Computed values

Crystal & Space group & Case & Functional & Remark & Result & experimental value \\
\hline
monoclinic BaNb$_{2}$O$_{6}$ (barium metaniobate) & C2/m, no. 12 & -0.8% uniaxial strain parallel to [001] & optB88-vdW & - & volume per atom 15.7 A^3/atom & unstrained BaNb2O6 (P21/c): volume 13.86 Å³/atom (diffraction) \\
Sr4N2HCl & R-3m & - & PBE0 & - & B$_{0}$ 47 GPa & - \\
zinc-blende Si$_{0.5}$Ge$_{0.5}$ & F-43m, no. 216 & - & r²SCAN & - & lattice constant a 5.544 angstrom; ρ$_{calc}$ 3.926 g/cm3; average nearest-neighbour interatomic distance 2.401 angstrom; d$_{min}$(Ge–first shell) 2.401 angstrom; longest Ge bond length in the first coordination shell 2.401 angstrom & - \\
tetragonal FeCo$_{2}$NiN & P4/mmm, no. 123 & - & r²SCAN & - & DOS within ~0.2 eV of E$_{F}$ 0.635 states/eV per atom; degree of spin polarisation around E$_{F}$ -66.72 %; maximum local spin moment 2.772 μ_B & - \\
orthorhombic NbRuIrCo & Pmmm, no. 47 & - & optB88-vdW & - & DOS within ~0.2 eV of E$_{F}$ 0.894 states/eV per atom; average Fermi velocity 4.017 10⁵ m/s & - \\
tetragonal Ni$_{5}$ZnSe & P4/mmm, no. 123 & - & SevenNet-l3i5 (machine-learned potential) & - & elastic constant C$_{44}$ 51.29 GPa; Poisson's ratio (Voigt–Reuss–Hill average) 0.378; longitudinal sound speed in the polycrystalline material 4.858 km s⁻¹; transverse sound velocity v$_{t}$ of the polycrystalline aggregate 2.150 km s⁻¹; elastic Debye temperature θ$_{D}$ 310.8 K & - \\
rhombohedral ordered Sn$_{0.5}$Ge$_{1.5}$SiN$_{4}$ & R3m, no. 160 & - & r²SCAN & - & volume per atom 9.9 A^3/atom & - \\
tetragonal Ti$_{3}$RuZnCd & I4/mmm, no. 139 & - & r²SCAN & - & B$_{0}$ 139 GPa & - \\
TaVN2 & P31m & - & r²SCAN & - & volume per atom 10.3 A^3/atom & - \\
Hf2TiS4Se2 & P3m1 & - & SevenNet-l3i5+D3(BJ) (machine-learned potential) & - & E$_{form}$ -1.49 eV/atom & - \\
trigonal NaAgPtH$_{6}$ & P312, no. 149 & - & HSE06 & - & E$_{form}$ -0.17 eV/atom & - \\
TaN & P-62m & - & r2SCAN+D3(BJ) & - & DOS within ~0.2 eV of E$_{F}$ 0.084 states/eV per atom & - \\
tetragonal CsNaSe & P4/nmm, no. 129 & - & HSE06 & - & computed E$_{gap}$ 3.02 eV & - \\
rhombohedral Rb$_{3}$AuC$_{4}$N$_{4}$ & R3c, no. 161 & using the K$_{3}$AuC$_{4}$N$_{4}$ cell parameters & GW (G₀W₀@r2SCAN) & - & computed smallest direct gap 6.786 eV & - \\
1T-platinum ditelluride & - & biaxial ε$_{∥}$ = -2.4%, (0001) plane & rSCAN & - & DOS within ~0.2 eV of E$_{F}$ 0.347 states/eV per atom; average Fermi velocity 4.866 10⁵ m/s; strain energy per atom 13.91 meV per atom; average of the two in-plane principal stresses (tension taken as positive) -3.394 GPa & - \\
tetragonal BaLa$_{2}$ZnSe$_{5}$ & I4/mcm, no. 140 & using the BaLa$_{2}$ZnS$_{5}$ cell parameters & PBEsol & without LO-TO splitting & maximum zone-center phonon frequency (no LO-TO splitting) 296 cm⁻¹ & - \\